DFT results

Formula, Space group, Case, expt., Method, Remark, Result
BaCaZnCd, No. 216, -, -, r²SCAN, doubtful, electron-phonon resistivity at 300 K 53.7 uOhm cm
TiMo4Al3, I4/mmm, on the lattice of TiCu4Al3, -, PBEsol, -, mean NN distance 2.571 Å; average of the 12 shortest interatomic distances from the Mo site 2.672 Å
Ca2MgO3, No. 71, under 1.5 GPa, -, r2SCAN+D4, -, volume 12.1 Å^3/atom
Ca2IrCuC, No. 123, -, -, vdW-DF-cx, -, ΔH_f -0.14 eV atom⁻¹
H2HgF4, No. 12, under 3 GPa, -, r2SCAN+D3(BJ), -, min. optical phonon freq. at Γ (imag. as negative) 102.0 cm-1
NaInSTe, No. 9, -, -, MACE-MPA-0 (machine-learned potential), -, ΔH_f -0.74 eV atom⁻¹
ZnTe (zinc telluride), No. 181, uniaxial strain ∥ [0001]: +2.25%, unstrained ZnTe (F-43m): volume 28.08 Å³/atom (diffraction), r²SCAN, -, volume 26.1 Å^3/atom
ZnGa2SiN4, I-42m, -, -, r2SCAN+D3(BJ), -, static ε_r 9.4
KInCl4, No. 82, -, -, HSE06, doubtful: it relaxed to a cell whose proportions differ from the given one's by over 8%, ΔH_f -1.53 eV atom⁻¹
CaSn2N2, No. 166, -, -, r2SCAN+D3(BJ), -, reciprocal of the direction-averaged inverse hole effective mass 0.449 m₀
CaIr2SiGe, I4mm, +2% biaxial strain in the (100) plane, -, LAK, -, volume 18.1 Å^3/atom
AgNCO, No. 63, -, -, rVV10, -, min. optical phonon freq. at Γ (imag. as negative) 22.72 cm-1
PtAg3, No. 221, +3% axial strain along [111] at fixed cross-section, -, PBEsol, -, min. optical phonon freq. at Γ (imag. as negative) 105.9 cm-1
NbRu, Cmcm, -, -, HSE06, doubtful: it includes the strain energy of another functional's geometry, ΔH_f -0.32 eV atom⁻¹
InAlB2P4, No. 25, -, -, LDA, -, calculated bandgap energy 0.27 eV
Mg3Rh3Ge, R-3m, -, -, PET-MAD-S 1.6 (machine-learned potential), -, min. optical phonon freq. at Γ (imag. as negative) 29.28 cm-1
Ga5AlN6, No. 65, ε_biax = -1% in the (001) plane, -, PBEsol, -, E_strained − E_unstrained 2.303 meV atom⁻¹; average in-plane stress (tensile positive) -4.095 GPa
ScVB4, No. 191, -, -, PET-MAD-S 1.6 (machine-learned potential), without LO-TO splitting, maximum zone-center phonon frequency (no LO-TO splitting) 755 cm-1
Mg2SSe, R-3m, -, -, MN12-SX, -, calculated bandgap energy 3.42 eV
BaAg2Sn2, I4/mmm, -, -, HSE06, -, min. optical phonon freq. at Γ (imag. as negative) 26.26 cm-1
TaW2Mo, No. 71, under 4 GPa, -, TM, -, electronic DOS in a window of about ±0.2 eV centered on the Fermi energy 0.381 states/eV per atom; average Fermi velocity 7.749 10⁵ m/s
TaIrSn, No. 216, -, "smallest direct gap 2.4 eV (powder, diffuse reflectance)", WC, -, calculated minimum vertical band gap 1.524 eV
HfTi2S4Se2, P-3m1, -, -, LDA, -, ΔH_f -1.43 eV atom⁻¹
BiSeO, No. 139, under 6 GPa, -, HSE06, -, cell length a 3.909 Å; c-axis length 15.05 Å; density 8.781 g/cm3; mean NN distance 2.315 Å; shortest bond length from Se to its first coordination sphere 2.302 Å; d_max from Se to its first coordination shell 2.302 Å